Calculated properties

PbLa$_2$O$_4$ (Cmcm) by r2SCAN → V/N 17.9 A^3/atom
Cu2Sb-type manganese aluminum germanide (P4/nmm) by PBEsol → lattice parameter along the a axis 3.860 Å, c-axis lattice parameter 5.826 Å, crystal density 5.913 g/cc, mean nearest-neighbour (NN) spacing 2.511 Å, shortest interatomic contact 2.504 Å; vs measured: a = 3.914 Å, density 5.65 g/cm³ (tetragonal)
CdGe2I6 (P-3m1) by PBEsol → calculated widest band gap in the vicinity of the Fermi level 1.917 eV, calculated energy gap between occupied and unoccupied states 1.917 eV
double perovskite Ba$_2$ZnMoO$_6$(1 1 0) surface, 11.6 Å film by PET-OMat-S (machine-learned potential) → surface formation energy 0.67 J m⁻²
LiCl (Immm), Cd substituting for Li, under +1.5% of biaxial strain in the (110) plane, 1 in 27 by PBE → total spin moment m$_s$ of the cell 1 Bohr magnetons, highest spin moment of any atom 0.788 Bohr magnetons
CoAgSn$_2$(1 0 0) surface (Pmn2$_1$), 3.9 Å film by PBE → average DOS within approximately ±0.2 eV of the Fermi level 0.757 states/eV per atom
HfTa(11$\bar{2}$0) surface (R$\bar{3}$m), 7.6 Å film by PBE → work function φ 2.97 eV
cinnabar cadmium telluride (P3$_1$21) by PBEsol → V/N 30.3 A^3/atom; vs measured: CdTe (F-43m): volume 34.01 Å³/atom (diffraction)
Pd$_2$AgSn$_2$(11$\bar{2}$0) surface (P3m1), 8.9 Å film by PBEsol (remark: doubtful) → average DOS within approximately ±0.2 eV of the Fermi level 0.364 states/eV per atom
Ga2TeSe (R3m), sheet, 1 layer by PBE+D3(BJ) (remark: doubtful) → VBM depth below vacuum 5.06 eV
BiSc$_3$Se$_2$Te$_4$, nanosheet by revTPSS (remark: doubtful: it includes the strain energy of another functional's geometry) → formation energy per atom -1.13 eV per atom
ordered InGa$_{0.5}$Al$_{0.5}$O$_3$ (P$\bar{6}$m2), neutral Al$_{i}$, 30-atom cell, from the pure elements by PBE (remark: doubtful: it includes the strain energy of another functional's geometry) → ΔE$_f$ 3.45 eV
ordered Zr$_{0.5}$Ti$_{0.5}$O$_2$ (I4$_1$/a), neutral O$_{i}$, 24-atom cell by PBEsol → maximum host-atom displacement Δr$_{max}$ 0.486 Å
magnesium metagermanate(1 0 0) surface (C2/m), 18.5 Å film by PBEsol → electron affinity (EA) 5.03 eV
Tl$_3$Ag (Fm$\bar{3}$m) by PBEsol → crystal density 11.79 g/cc, mean nearest-neighbour (NN) spacing 3.207 Å, lattice parameter along the a axis 7.407 Å, mean bond length at the Tl site for 8-fold coordination 3.207 Å, mean bond length at the Ag site for 8-fold coordination 3.207 Å
LiBiSeTe(1 0 0) surface (Pmn2$_1$), 4.5 Å film by HSE06@PBE → calculated minimum direct band gap 1.817 eV
KNi$_2$Se$_2$ (I4/mmm) by WC → V/N 19.5 A^3/atom; vs measured: volume 20.49 Å³/atom (300 K, diffraction)
In2O3 (Pbcn), (010) surface, 11.0 Å film by r2SCAN → calculated bandgap 0.75 eV; vs measured: bulk In2O3 (Ia-3): band gap 2.8 eV (indirect)
ordered Ga$_{0.75}$Al$_{0.25}$Sb (Pmm2), Sn$_{Sb}$ (next to 2 Al and 2 Ga), 1 in 16 by r2SCAN → lattice parameter along the a axis 4.346 Å, b-axis lattice constant 8.697 Å, c-axis lattice parameter 6.140 Å, mean dopant-site bond length (CN = 4) 2.627 Å, change in average atomic volume -0.024 %
ordered GaSe$_{0.75}$S$_{0.25}$ (P3m1), neutral S$_{Se}$ (site 2 of 3), 32-atom cell, from the pure elements by PBE+D3(BJ) → ΔE$_f$ -0.33 eV
In$_2$Ga$_3$AlAs$_6$ (Cm) by PBEsol → mean bond length at the As site for 4-fold coordination 2.516 Å
CoNiCu (P3m1) by PBEsol → lattice parameter along the a axis 2.463 Å, c-axis lattice parameter 6.096 Å, crystal density 9.393 g/cc, mean nearest-neighbour (NN) spacing 2.434 Å, shortest interatomic contact 2.419 Å
BiSb$_3$Se$_2$Te$_4$, neutral Vac$_{Se}$ (next to 1 Bi and 5 Sb) in a sheet, 20-atom cell by HSE06@PBE → VBM depth below vacuum 4.50 eV
TaNbN2 (P-6m2), neutral N vacancy, 36-atom cell by PBEsol (remark: doubtful) → average DOS within approximately ±0.4 eV of the Fermi level 0.195 states/eV per atom
ordered In$_{0.8}$Ga$_{0.2}$Sb (Imm2) by PET-OMat-S (machine-learned potential) → V/N 35.2 A^3/atom
Cd$_5$MgS$_5$Se(10$\bar{1}$0) surface (P31m), 18.6 Å film by HSE06@PBE → electron affinity (EA) 4.17 eV
Ti2NbCN2 (Immm) by PBEsol → average DOS within approximately ±0.4 eV of the Fermi level 0.366 states/eV per atom
rock-salt indium nitride(0 0 1) surface (Fm$\bar{3}$m), 4.7 Å film by LDA (VWN) (remark: doubtful: it includes the strain energy of another functional's geometry) → surface formation energy 1.09 J m⁻²
ordered AlAs$_{0.5}$Sb$_{0.5}$(11$\bar{2}$0) surface (R3m), 10.6 Å film by LAK → electron affinity (EA) 4.18 eV
AuCuFe$_2$Bi$_2$(0 0 1) surface (P$\bar{4}$m2), 22.7 Å film by PBE → mean nearest-neighbour (NN) spacing 2.719 Å, geometric slab thickness excluding atomic radii 20.39 Å, shortest interatomic contact 2.634 Å
SnSi5C6 (P3m1), neutral Si vacancy (site 2 of 5), 48-atom cell by r2SCAN → mean outward displacement of first-shell atoms from the defect site 0.244 Å, maximum host-atom displacement Δr$_{max}$ 0.262 Å
SnGeSi$_{22}$ (P1) by r2SCAN → harmonic mean of the directional hole effective masses 0.214 m_e